Calculated properties

| Crystal | Symmetry | Case | Method | Remark | Atomic volume [A^3/atom] | expt. |
|---|---|---|---|---|---|---|
| L10 PtFe | P4/mmm, no. 123 | - | SCAN | not the ground state | 13.6 | volume = 13.80 Å³/atom (diffraction) |
| intermetallic Pd₃Ni₁₃ | P6̄m2, no. 187 | at 2.5 GPa | MEAM (force field) | - | 11.7 | - |
| indium copper manganese sulfide In₂CuMnS₄ | Amm2, no. 38 | - | LDA | - | 21.3 | - |
| C₂₈H₂₄N₂O₄S₄ | P1̄, no. 2 | - | SevenNet-l3i5+D3(BJ) (machine-learned potential) | - | 10.1 | volume = 10.78 Å³/atom (296 K, diffraction) |
| Li₅NI₂ | Immm, no. 71 | - | PBEsol+D3(BJ) | - | 19.0 | - |
| C₆Al₂Cl₁₀N₂S₄ | P1̄, no. 2 | at 1 GPa | r2SCAN+D4 | - | 20.6 | C6Al2Cl10N2S4 (P-1) at ambient pressure: volume = 22.63 Å³/atom (293 K, diffraction) |
| intermetallic BaMgAg₂Al | C2, no. 5 | - | PET-OMAD-S (machine-learned potential) | - | 24.2 | - |
| intermetallic HfMnRhFe | F4̄3m, no. 216 | - | r2SCAN | - | 14.8 | - |
| orthorhombic InVO₄ | - | at 15 GPa | HSE06 | - | 10.9 | InVO4 (Cmcm) at ambient pressure: volume = 13.53 Å³/atom (diffraction) |
| ordered InP₀.₅As₀.₅ | Pm, no. 6 | +2.4% biaxial strain in the (001) plane | r2SCAN | - | 28.0 | - |
| intermetallic Sc₃Hf₂ZrIr₆ | Cmmm, no. 65 | - | MACE-MPA-0 (machine-learned potential) | doubtful: it relaxed to a cell whose proportions differ from the given one's by over 8% | 17.4 | - |
| intermetallic MoNi₃ | Pmmn, no. 59 | +1.6% biaxial strain in the (001) plane | HSE06 | - | 11.6 | unstrained MoNi3 (Pmmn): volume = 11.90 Å³/atom (diffraction) |